{"formula": "FrGaSSe(110) slab", "sg": "P-1", "case": "10.6 Å thin film", "xc": "DFT-HSE06", "nearest-neighbor distance averaged over all atoms [Å]": 2.645, "separation of the film's two opposite outermost atomic planes [Å]": 8.834, "shortest interatomic contact [Å]": 2.225}
{"formula": "Cu₅Al₁₁", "sg": "P4mm", "case": "Pt_Cu center (site 2 of 5), dopant: Pt, 20%", "xc": "MS2", "N(E) within ~0.4 eV of E_F [states/eV per atom]": 0.349}
{"formula": "GdPdTl", "sg": "P-62m", "xc": "CHGNet 0.3.0 (machine-learned potential)", "atomic volume [A^3/atom]": 23.3, "experiment": "volume 22.09 Å³/atom (diffraction)"}
{"formula": "MgPb6S7", "sg": "P-1", "case": "neutral S vacancy (site 2 of 4), 28-atom cell", "xc": "DFT-r2SCAN", "mean outward relaxation of the nearest neighbours around the defect [Å]": -0.042, "largest displacement magnitude among host-lattice atoms [Å]": 0.567}